Simulation summary

SnGe₂SiO₈ (C2) was studied in DFT-PBE (remark: doubtful: it includes the strain energy of another functional's geometry), where its formation energy equals -1.77 eV/atom.
Within DFT (LDA), In₂TeS (Ama2) is found to have a lattice constant a of 6.703 Å, a lattice constant b of 11.35 Å, a lattice constant c of 11.21 Å, a density of 6.065 g/cm³ and a mean distance to the nearest neighbour of 2.752 Å.
Within MACE-MPA-0 (machine-learned potential), HgCdSSe (R3m) (ε_[0001] = -1.5%, uniaxial) is found to have a volume of 28.5 Å³/atom.
Within HSE06@PBE, Pb₂OF₅ (C2/m) (cell parameters taken from Sn₂OF₅) is found to have a calculated smallest direct gap of 2.526 eV.
InBN2 (P3m1) was studied in DFT-PBEsol (remark: without LO-TO splitting), where its highest zone-center phonon equals 1136 cm-1.
NaCl-type SnS was studied in DFT (LDA), where its volume equals 22.9 Å³/atom. Measurements on it find a volume of 24.39 Å³/atom (diffraction).
Within PET-MAD-S 1.6 (machine-learned potential), InGaAsBi (Pmm2) is found to have a bulk modulus of 47 GPa.
A sheet of MoS2 (+2% biaxial strain in its plane) was studied in DFT-PBEsol, where its energy relative to the unstrained cell equals 11.21 meV/atom and its mean in-plane stress, positive in tension equals 3.212 N/m.
Within DFT-PBE, LaBiAl₂O₆ (lanthanum bismuth aluminum oxide) (R32) is found to have a calculated band gap of 2.69 eV.
Ti₃YN (titanium yttrium nitride) (Pm3̄m) was studied in DFT-PBEsol, where its density of states within about 0.2 eV of the Fermi level equals 1.147 states/eV per atom.
Within DFT-PBE, Hf₂ZrC₃ (hafnium zirconium carbide) (Cmcm) ((001) biaxial strain, ε = -0.8%) is found to have a lattice constant a of 4.635 Å, a lattice constant b of 13.90 Å, a lattice constant c of 4.688 Å, a density of 10.64 g/cm³, a mean distance to the nearest neighbour of 2.312 Å and a shortest distance from C to its first shell of neighbours of 2.308 Å.
HfWO₄ (hafnium tungsten oxide) (Pc) (strained +3.6% in shear between [001] and [010]) was studied in DFT-PBE, where its calculated band gap equals 0.00 eV.
Within DFT-r2SCAN, TiVSi₂ (titanium vanadium silicide) (Pmmm) is found to have a density of states within about 0.2 eV of the Fermi level of 0.643 states/eV per atom, a mean Fermi velocity of 3.976 10⁵ m/s, a shear modulus (Hill average) of 64.96 GPa, a Young's modulus (Hill average) of 171.1 GPa, a Poisson's ratio (Hill average) of 0.317 and a longitudinal speed of sound in a polycrystal of 7.146 km/s.
Cu3Au-type PtNi₃ was studied in PET-OMat-S (machine-learned potential), where its longitudinal speed of sound in a polycrystal equals 5.058 km/s, its transverse speed of sound in a polycrystal equals 2.645 km/s and its elastic Debye temperature equals 383.6 K.
Within DFT-PBEsol, Pb₃Zr₂HfO₉ (lead zirconium hafnium oxide) (Pm) (cell parameters taken from Pb₃Zr₂TiO₉) is found to have a mean distance to the nearest neighbour of 2.084 Å and a mean distance from the Hf site to its 5 nearest neighbours of 2.030 Å.
ZrSiS (P4/nmm) ([100] axis strained by +1.6%, remaining dimensions unchanged) was studied in DFT-PBE, where its mean distance to the nearest neighbour equals 2.632 Å, its shortest distance from Si to its first shell of neighbours equals 2.530 Å and its longest distance from Si to its first shell of neighbours equals 2.836 Å.
PbRuO₃ (lead ruthenium oxide) (Pm3̄m) was studied in DFT-PBEsol, where its volume equals 12.1 Å³/atom.
Within DFT-PBEsol, AlSb (aluminum antimonide) (F4̄3m) is found to have a calculated band gap of 1.18 eV. Experimentally, it has a band gap of 1.58 eV (zincblende, 300 K).
ZrFe6Ge6 (P6/mmm) was studied in DFT (LDA), where its magnetic moment equals 0.65 μB/atom.
Within DFT-PBE, GeSnO₄ (P2₁/c) is found to have a density of 6.351 g/cm³, a mean distance to the nearest neighbour of 1.936 Å, a lattice constant a of 5.540 Å, a lattice constant b of 4.694 Å, a lattice constant c of 5.555 Å and a β of the conventional cell of 112.5 °.
Within DFT (LDA), anatase TiO₂ (I4₁/amd) is found to have a lowest optical phonon at the zone centre (negative if imaginary) of 158.4 cm⁻¹.
Within DFT-PBEsol, AlGa₂PAs₂ (C2) ((001) biaxial strain, ε = +2.25%) is found to have a volume of 22.4 Å³/atom.
Mg₂ZrTiO₆ (magnesium zirconium titanium oxide) (P4/mmm) was studied in LDA (VWN), where its electron effective mass equals 0.27 m_e.
AuVO₂ (gold vanadium oxide) (R3̄m) (FM ordering) was studied in DFT-HSE06, where its calculated band gap equals 0.00 eV.